Simulation summary

formula	symmetry	system	theory	remark	result	measured
rhombohedral BiFeO3	R3c	-	hybrid DFT (HSE06)	-	theoretical widest gap near the Fermi level 3.507 eV; theoretical gap between filled and empty levels 3.507 eV; largest spin moment on one atom 4.065 μB	ordered moment 3.9 μB (for Fe, give or take 0.2, including the spin that spreads onto neighbouring oxygen, at 5 K, by inelastic neutron scattering, on a single crystal)
(1 0 0)-oriented PdCu3 surface	I4/mmm, No. 139	3.7 Å thick layer	r²SCAN+SOC	doubtful: the k-mesh, or the interpolation on it, may be too coarse	density of states within about 0.2 eV of the Fermi level 0.461 states/eV per atom	-
In4Ga3AlSe8	P-42m	neutral Ga vacancy (site 3 of 3), 32-atom cell	HSE12s	-	density of states within about 0.4 eV of the Fermi level 0.312 states/eV per atom	-
ordered Ta0.5Nb1.5CN	P-6m2, No. 187	-	mBEEF	doubtful: it includes the strain energy of another functional's geometry	energy of formation -0.8 eV per atom	-